First-principles data

GeSe, sheet, +1.5% biaxial strain in its plane | DFT-PBE | lowest q = 0 optical phonon frequency ν_opt (minus sign if imaginary) 67.75 cm-1
Hf2 N4 Nb1 Zr1 (Cmmm), uniaxially strained by -4.5% along [001] | DFT (r2SCAN) | mean density of states in a window of roughly ±0.2 eV centred on EF 0.332 states/eV per atom | E_strain 28.80 meV per atom | uniaxial stress (+ tensile, − compressive) -17.96 GPa
sodium niobate (R3m) | DFT-PBE | average volume per atom 12.7 Å³ per atom [measured: NaNbO3 (Pbcm): volume = 11.89 Å³/atom (diffraction)]
TaNbC2 (R-3m) | DFT-PBE | mean density of states in a window of roughly ±0.2 eV centred on EF 0.350 states/eV per atom | average vF 7.312 10⁵ m/s
Ir3 Ru1 Si8 (Cmmm) | DFT-PBEsol | average volume per atom 15.2 Å³ per atom
beta-quartz silica, (0001)-plane biaxial strain: -2.4% | DFT-PBE (remark: doubtful: the differences between the cells may be largely numerical noise or rounding) | harmonic average of the effective mass of holes over crystal directions 2.224 m_e
W2Mo2S7Te (P3m1), +0.75% biaxial strain in the (0001) plane | DFT (LDA) | calculated direct band gap 1.023 eV
HfZr4O10 (R-3m) | DFT-PBEsol | average volume per atom 10.8 Å³ per atom
C1 Hf1 N1 Zr1 (P3m1) | PET-MAD-S 1.6 (machine-learned potential) | elastic tensor component C44 105.6 GPa | Hill-averaged Poisson ratio 0.237 | polycrystalline P-wave velocity 6.405 km/s | shear sound speed (polycrystalline) 3.759 km/s | elastic Debye temperature θD 537.9 K
Ba2 Nb1 O6 Sn1 (P4/mmm) | MACE-MPA-0 (machine-learned potential) | shear modulus (VRH average) 74.51 GPa | Hill-averaged Young's modulus 181.9 GPa | elastic tensor component C11 221.6 GPa | elastic tensor component C12 58.55 GPa | elastic tensor component C13 52.48 GPa | elastic tensor component C33 207.2 GPa
GeSi2 (P-3m1), -2% biaxial strain in the (0001) plane | DFT (LDA) | average volume per atom 19.6 Å³ per atom
ordered Mg0.5Zn0.5Se (P3m1), uniaxially strained by +1% along [1-100] | DFT-PBE | lowest q = 0 optical phonon frequency ν_opt (minus sign if imaginary) 52.47 cm-1 | average high-frequency dielectric constant 5.877 | direction-averaged n(0) 2.424
ordered PbSn2Se1.5Te1.5 (P2/m), (001)-plane biaxial strain: -1.2% | LAK | E_strain 1.946 meV per atom | avg. in-plane stress (+ = tension) -0.809 GPa
Pt3 S1 Se7 Ti1 (Pm) | r2SCAN+rVV10 (remark: doubtful: it includes the strain energy of another functional's geometry) | formation energy -0.64 eV atom⁻¹
S1 Sn6 (P-31c) | PBE+D2 | calculated Eg 0.00 eV
Cr2 Na1 O13 Ti6 (R-3) | DFT (r2SCAN) | largest single-site spin moment (m_max) 2.790 μB